[LDA] monoclinic ReMo2S5Se (space group Cm, monoclinic): electronic DOS in a window of about ±0.2 eV centered on the Fermi energy = 0.471 states/eV per atom
[GGA-PBEsol] rhombohedral Al3GaO6 (space group R3, rhombohedral), neutral native O interstitial (O_{i}), 40 atoms per supercell: calculated widest band gap in the vicinity of the Fermi level = 4.257 eV, calculated electronic gap between occupied and empty levels = 4.257 eV [experimental value: Al3GaO6 (alloy, R-3c): band gap 7.88 eV (film, XPS energy-loss onset)]
[GGA-PBEsol] lautite (CuAsS) (space group Pnma, orthorhombic), neutral native As interstitial (As_{i}), 24 atoms per supercell: largest displacement of a host atom = 1.606 Å
[GGA-PBEsol] rhombohedral Al2Ga2InP5 (space group R3m, rhombohedral): E_form = -0.41 eV atom⁻¹